Computed values

NbSi4C5 in I-4m2 by GGA-PBEsol -> cell volume per atom 11.1 Å³/atom
CsBa2PCl2 in P-6m2 by DFT-LDA -> density 4.131 g/cc, nearest-neighbor distance averaged over all atoms 3.214 Å, cell parameter a 4.435 Å, cell parameter along the c axis 12.02 Å, ⟨d⟩ from the Cl site to its 6 NNs 3.328 Å
NbMoN2 (niobium molybdenum nitride) in #187, at a pressure of 20 GPa by SCAN -> density of electronic states g(E) within roughly 0.2 eV on either side of the Fermi level 0.327 states/eV per atom
vanadium(III) nitride in #225, at a pressure of 9 GPa by GGA-PBEsol -> total density of states (TDOS) at EF 0.821 states/eV per atom, average Fermi velocity 4.754 10⁵ m/s, Voigt–Reuss–Hill shear modulus 193.2 GPa, VRH Young's modulus 496.0 GPa, elastic stiffness c12 181.7 GPa, elastic stiffness c44 142.7 GPa; vs observed: VN (Fm-3m): C12 135 GPa (film, line-focus acoustic microscopy); VN (Fm-3m) at ambient pressure: shear modulus 159 GPa (isotropic average); VN (cubic, Fm-3m): C44 138 GPa (epitaxial single-crystal film on MgO(001), 1.2 um thick, SAW velocity directional variation); VN (cubic, Fm-3m) at ambient pressure: Young's modulus 380 GPa (298 K)
rock-salt yttrium monobismuthide in #225 by MACE-MPA-0 (machine-learned potential) -> cell volume per atom 32.0 Å³/atom
GeSSeSn, two-dimensional (2D) nanosheet, uniaxial ε = +2% along the shortest lattice translation by GGA-PBEsol -> theoretical smallest valence-to-conduction band gap at the same k-point 1.001 eV
Li2FeNiO4 (lithium iron nickel oxide) in #119, (110) biaxial strain, ε∥ = +1.6%, ε⊥ = 0 by vdW-DF-cx -> magnetization M 0.45 μB per atom
HfNb3N4 (hafnium niobium nitride) in #15 by GGA-PBE -> density of electronic states g(E) within roughly 0.4 eV on either side of the Fermi level 0.310 states/eV per atom, relative energy vs. Imm2 ordering -6.455 meV atom⁻¹